Calculated properties

According to HSE06+BSE, ordered Al0.25Ga0.75N (space group Amm2, orthorhombic) has a BSE refractive index at 589 nm of 2.297.
According to HSE06+BSE, magnesium aluminum oxide spinel (-1% (110) biaxial strain) has a BSE refractive index at 589 nm of 1.804. Experimentally, unstrained MgAl2O4 (cubic spinel, Fd-3m) has a refractive index of 1.72 (ceramic).
According to HSE06+BSE, indium pyrosilicate (In2Si2O7) (space group C2/m, monoclinic) has a BSE refractive index at 589 nm of 1.860.
At the G0W0+BSE level, Ba2O8SrTa2 (space group R-3m, rhombohedral) shows a BSE refractive index at 589 nm of 1.944.
According to G0W0+BSE, rhombohedral cadmium metastannate (+2.4% [1-100] uniaxial strain) has a BSE refractive index at 589 nm of 2.116.
At the HSE06+BSE level, B2GeHgO6 (space group R-3, rhombohedral) (-1.5% (11-20) biaxial strain) shows a BSE refractive index at 589 nm of 1.987.
At the HSE06+BSE level, GeO6TaY (space group P-31m, trigonal) shows a BSE refractive index at 589 nm of 2.155.
At the HSE06+BSE level, gamma-Si3N4 (space group Fd-3m) (+0.8% uniaxial strain along [110]) shows a BSE refractive index at 589 nm of 2.268. In the lab, unstrained Si3N4 (amorphous) shows a refractive index of 2 (at 1060 nm, 298 K).
According to HSE06+BSE, AgLa2LiO2Se2 (space group P-4m2, tetragonal) (in the LiLa2AgO2S2 lattice) has a BSE refractive index at 589 nm of 2.643.
At the HSE06+BSE level, alpha-Ga2O3 (space group R-3c) shows a BSE refractive index at 589 nm of 2.088. Measurements on Ga2O3 (R-3c) find a refractive index of 2.01 (film, 269 nm, at 633 nm, spectroscopic ellipsometry).
According to G0W0+BSE, La2O6SnSr (space group R3, rhombohedral) (+2% (0001) biaxial strain) has a BSE refractive index at 589 nm of 2.048.
According to HSE06+BSE, BrH3LiN (space group P2_1, monoclinic) has a BSE refractive index at 589 nm of 1.806.